Simulation summary

According to CAM-B3LYP, rhombohedral B2PSb [R3m, No. 160] (at 12 GPa) has a theoretical band gap Eg of 3.63 eV.
According to GW (G0W0 from r2SCAN), rhombohedral Hg2Zn3SSe4 [R3m, No. 160] has a theoretical band gap Eg of 0.72 eV.
At the r²SCAN level, In3AlP3Sb [R3m] shows a theoretical band gap Eg of 0.72 eV.
According to HSE06, tetragonal In2GaAl2Sb5 [I-4m2, No. 119] has a theoretical band gap Eg of 0.99 eV.
According to HSEsol+SOC, LiI [P63/mmc] has a theoretical band gap Eg of 4.56 eV. Measurements on LiI (NaCl structure, Fm-3m) find a band gap of 6.1 eV.
At the TPSS level, hexagonal LiCaP [P63/mmc, No. 194] shows a theoretical band gap Eg of 1.21 eV.
At the SCAN+rVV10 level, tetragonal lanthanum tantalate [I41/a, No. 88] (+3.6% biaxial strain in the (001) plane, other dimensions held) shows a theoretical band gap Eg of 5.06 eV.
According to HISS, rocksalt gallium nitride (+4.5% biaxial strain in the (110) plane, other dimensions held) has a theoretical band gap Eg of 1.71 eV. As measured, unstrained GaN (wurtzite, P63mc) has a band gap of 3.4 eV (at Γ).
According to HSE06, scheelite-type strontium molybdate (+3% biaxial strain in the (100) plane) has a theoretical band gap Eg of 5.19 eV.
According to AM05, monoclinic Ag4Cd2Si2SeS7 [Pm, No. 6] has a theoretical band gap Eg of 0.89 eV.
At the HSE06@PBE level, tetragonal InAl2PAs2 [I-4m2, No. 119] (on the lattice of GaAl2PAs2) shows a theoretical band gap Eg of 1.90 eV.
According to PBEsol+D3(BJ), trigonal GaAl2N3 [P3m1, No. 156] has a theoretical band gap Eg of 3.01 eV. In the lab, GaAl2N3 (alloy, P63mc) shows a band gap of 4.87 eV (film, optical transmittance and reflectance).
According to B3LYP, SiC [Imm2] has a theoretical band gap Eg of 1.79 eV. Experiment gives SiC (6H, P63mc) a band gap of 2.86 eV (298 K, indirect).
According to sX-LDA, cubic LiScPtSn [F-43m, No. 216] has a theoretical band gap Eg of 0.48 eV.
According to DD-RSH-CAM, hexagonal beryllium oxide [P63/m, No. 176] has a theoretical band gap Eg of 10.71 eV. Experimentally, BeO (P63mc) has a band gap of 10.5 eV (300 K, average over anisotropy).
At the revM11 level, Mg2V2O7 [C2/m] (-1% biaxial strain in the (100) plane) shows a theoretical band gap Eg of 9.74 eV.